| Compound | Symmetry | Case | Theory | Remark | Result | measured |
|---|---|---|---|---|---|---|
| MnFeP2S6 | C2 | - | MACE-MPA-0 (machine-learned potential) | doubtful: it includes the strain energy of another functional's geometry | heat of formation -0.32 eV per atom | - |
| ordered Ge0.5Si0.5O2 (1 1 0) surface | C2221 | d_slab = 15.2 Å | HSE06@PBE | - | computed electronic band gap 6.00 eV | - |
| K3AuO | Pm-3m | - | MACE-MPA-0 (machine-learned potential) | - | volume per atom 29.3 A^3/atom | volume 28.78 Å³/atom (diffraction) |
| PdNiSi2 | P21/m | - | r²SCAN | - | near-Fermi-level density of states (DOS, window half-width ≈ 0.2 eV) 0.287 states/eV per atom | - |
| Mg3S2Se | R3 | - | r2SCANh | - | computed width of the largest electronic gap close to E_F 4.370 eV; computed HOMO-LUMO energy gap ΔE_HL 4.370 eV | - |
| Hf3CN2 | I4/mmm | - | rev-vdW-DF2 | doubtful: it includes the strain energy of another functional's geometry | heat of formation -1.81 eV per atom | - |
| TiCrB4 | P6/mmm | magnesium replacing titanium, 1 of 4 replaced | GGA-PBEsol | - | near-Fermi-level density of states (DOS, window half-width ≈ 0.4 eV) 0.470 states/eV per atom; near-E_F spin polarization 41.21 %; total spin moment per cell 4.069 Bohr magnetons; maximum site-projected spin moment 1.107 Bohr magnetons | - |
| FeNiB | Ima2 | (010) surface, 7.5 Å film | vdW-DF-cx | - | E_vac − E_F 3.71 eV | - |